Simulation summary

At the SevenNet-0 (machine-learned potential) level, Hf2PbBaO6 (P4/mmm) (-0.8% equibiaxial strain in (001)) shows a cell volume per atom of 14.4 Å3/atom. According to PBE, TaHfO4 (P-4m2) has a cell volume per atom of 11.0 Å3/atom. At the PBE level, MoReO5 (Cc) (-1% equibiaxial strain in (100)) shows a cell volume per atom of 11.7 Å3/atom. According to GFN1-xTB (tight binding), GaIn2P2As (P3m1) has a cell volume per atom of 25.2 Å3/atom. At the PET-OMat-S (machine-learned potential) level, Li6CoSb2 (P-62m) shows a cell volume per atom of 17.9 Å3/atom. At the PBE level, CdAg2Li (Fm-3m) shows a cell volume per atom of 18.1 Å3/atom. At the PBE level, Pb2MgTeO6 (I4/mmm) shows a cell volume per atom of 13.2 Å3/atom. In experiments on Pb2MgTeO6 (Fm-3m), the volume is 12.79 Å³/atom (diffraction). At the PBE level, Fe2CaSrO6 (P4/mmm) (-3% equibiaxial strain in (100)) shows a cell volume per atom of 10.7 Å3/atom. At the PET-OMat-S (machine-learned potential) level, GaAg2Tb (Fm-3m) (ε_[001] = -2.4%, uniaxial) shows a cell volume per atom of 20.0 Å3/atom. At the PBE+U level, Co2Li3Na11O9 (P3) shows a cell volume per atom of 13.5 Å3/atom. At the LDA level, α-lead monoxide (-1.5% equibiaxial strain in (001)) shows a cell volume per atom of 18.6 Å3/atom. In the lab, unstrained PbO (P4/nmm) shows a volume of 19.67 Å³/atom (182 K, diffraction). According to PBEsol, CrScGe2 (Cmcm) has a cell volume per atom of 17.5 Å3/atom. At the GFN1-xTB (tight binding) level, TaW2MoSe8 (P3m1) (-1.2% biaxial strain in the (0001) plane) shows a cell volume per atom of 18.6 Å3/atom. At the LDA level, Co3Fe3Mn2 (Pmm2) (remark: doubtful) shows a cell volume per atom of 9.7 Å3/atom. At the PBE level, Pb3NiTm5 (P6_3/mcm) shows a cell volume per atom of 26.0 Å3/atom. According to PET-OMat-S (machine-learned potential), W2CaBaO8 (I-4) (under an applied pressure of 5 GPa) has a cell volume per atom of 14.6 Å3/atom. At the PET-MAD-S 1.6 (machine-learned potential) level, NbZr2HfSi4 (Pmmm) shows a cell volume per atom of 17.5 Å3/atom. At the PBE level, TaBiY2O7 (Imma) shows a cell volume per atom of 14.1 Å3/atom. According to PBE, fcc Ca (Fm-3m) (-3% uniaxial strain along [001]) has a cell volume per atom of 42.1 Å3/atom. As measured, unstrained Ca (Fm-3m) has a volume of 43.93 Å³/atom (298 K, diffraction). At the PBEsol level, Nb5P6 (P6_3/mcm) (+1.5% equibiaxial strain in (0001)) shows a cell volume per atom of 16.7 Å3/atom. At the MACE-MPA-0 (machine-learned potential) level, AlGaP2 (F-43m) shows a cell volume per atom of 20.8 Å3/atom. According to PBE, Ti2Zr2Fe4Ge7 (Fmm2) has a cell volume per atom of 15.0 Å3/atom. At the PBE level, defect chalcopyrite cadmium indium selenide (+3.6% equibiaxial strain in (100)) shows a cell volume per atom of 31.1 Å3/atom. According to revPBE, t-tellurium has a cell volume per atom of 36.6 Å3/atom. As measured, it has a volume of 33.77 Å³/atom (diffraction). According to PET-OMat-S (machine-learned potential), V2NdBaO5 (P4/mmm) has a cell volume per atom of 13.8 Å3/atom. At the rev-vdW-DF2 level, Ge2Si (P3m1) (+3% equibiaxial strain in (0001)) shows a cell volume per atom of 23.8 Å3/atom. At the PBEsol level, GaIn3SbAs3 (Pmm2) shows a cell volume per atom of 28.3 Å3/atom. According to revPBE, RuNiPtSi6 (Imm2) has a cell volume per atom of 15.2 Å3/atom. At the PBE level, Nb3Ta4C7 (R-3m) (+1% equibiaxial strain in (0001)) shows a cell volume per atom of 11.4 Å3/atom. At the PBE+D3(BJ) level, BiAuCl4 (Cmmm) (under an applied pressure of 1.5 GPa) shows a cell volume per atom of 27.3 Å3/atom. According to WC, Pd2CoRuSi8 (P2/m) (under an applied pressure of 2.5 GPa) has a cell volume per atom of 14.7 Å3/atom. According to PBE, Zn4SSe2Te (Aem2) has a cell volume per atom of 24.1 Å3/atom.